Computed values

- MnCoNi4 (space group Pmmm): PBEsol magnetic moment 0.94 μB/atom
- ordered Zn0.25Hg0.75Se (space group Amm2): PBEsol highest zone-centre vibration of the computed cell 196.6 cm⁻¹, energy of mixing from HgSe and ZnSe in the P42/mnm structure 17.92 meV/atom
- rock-salt BaTe (space group Fm-3m), +1.5% biaxial strain in the (001) plane: WC volume 43.2 Å³/atom [experiment: unstrained BaTe (Fm-3m): volume 42.62 Å³/atom (diffraction)]
- double perovskite Ca2LaTaO6: MACE-MPA-0+D3(BJ) (machine-learned potential) shear modulus (Hill average) 58.62 GPa, Young's modulus (Hill average) 153.2 GPa, Poisson's ratio (Hill average) 0.307, longitudinal speed of sound in a polycrystal 5.981 km/s, transverse speed of sound in a polycrystal 3.158 km/s, elastic Debye temperature 436.0 K
- LiTlBr2 (space group Cmcm): r²SCAN+rVV10+SOC theoretical smallest direct gap 3.351 eV
- Ba3La4S9 (space group R3): SevenNet-l3i5 (machine-learned potential) volume 32.5 Å³/atom
- AuGaTe2 (space group P1), -0.5% biaxial strain in the (001) plane: r²SCAN+D3(BJ)-ATM theoretical band gap 0.46 eV
- calcium pyroantimonate (space group C2/m): MACE-MPA-0+D3(BJ) (machine-learned potential) volume 16.4 Å³/atom [experiment: Ca2Sb2O7 (Fd-3m): volume 12.27 Å³/atom (diffraction)]
- Ga6N2P3As (space group P3m1), +1% biaxial strain in the (0001) plane: MACE-MPA-0 (machine-learned potential) lowest optical phonon at the zone centre (negative if imaginary) 40.73 cm⁻¹
- AuS2Cl (space group C222_1): BEEF-vdW volume 28.0 Å³/atom
- CaHOF (space group R3m): r2SCAN lowest optical phonon at the zone centre (negative if imaginary) 244.4 cm⁻¹, mean electronic relative permittivity 2.174, long-wavelength refractive index (mean over directions) 1.474, birefringence (extraordinary less ordinary index) -0.055
- anatase (titanium(IV) oxide), +0.8% uniaxial strain along [001]: GFN1-xTB (tight binding) volume 10.2 Å³/atom [experiment: unstrained TiO2 (I41/amd): volume 11.36 Å³/atom (diffraction)]
- CuSc2InN (space group P4/mmm): r2SCAN (remark: doubtful) Drude plasma energy (mean over directions) 4.424 eV, Drude plasma energy (along c) 4.195 eV, resistivity times mean free path, ρλ (along c) 14.71 10⁻¹⁶ Ω m²
- Ge2Sn4SiC (space group Amm2), +1.6% uniaxial strain along [100], other dimensions held: r2SCAN density of states within about 0.2 eV of the Fermi level 0.168 states/eV per atom, energy relative to the unstrained cell 2.085 meV/atom, uniaxial stress, positive in tension 1.692 GPa
- Na2LiAlI4 (space group I4/mmm): PET-OMat-S (machine-learned potential) formation energy -1.01 eV/atom
- W2RhAg (space group I4/mmm): HSE06 (remark: without LO-TO splitting) highest zone-center phonon 234 cm-1
- In3AsSb2 (space group P-4m2): PBEsol (remark: without LO-TO splitting) highest zone-center phonon 200 cm-1
- Mg2Pd3Sb (space group P-3m1): vdW-DF density of states within about 0.2 eV of the Fermi level 0.344 states/eV per atom
- GeRu2O6 (space group P-31m): HSE06 (remark: doubtful) volume 9.8 Å³/atom
- ordered KNa0.5Li0.5ZnO2 (space group Cm): r2SCAN (remark: doubtful) hole mass (harmonic mean over directions) 1.365 m_e
- LN-type zinc metatitanate, +3% biaxial strain in the (0001) plane: r2SCAN energy relative to the unstrained cell 22.23 meV/atom, mean in-plane stress, positive in tension 11.28 GPa
- Al4GeHfO10 (space group Amm2): HSE06 lattice constant a 9.865 Å, lattice constant b 3.587 Å, lattice constant c 9.428 Å, density 5.166 g/cm³, mean distance to the nearest neighbour 1.849 Å, shortest distance from Al to its first shell of neighbours 1.793 Å
- CaAgSeI (space group R-3m), on the lattice of CaAgTeI: HSE06+D3 mean distance to the nearest neighbour 2.902 Å, mean distance from the Se site to its 7 nearest neighbours 2.903 Å
- aluminium monotelluride (space group F-43m): HSE06+D3(BJ) theoretical band gap 0.00 eV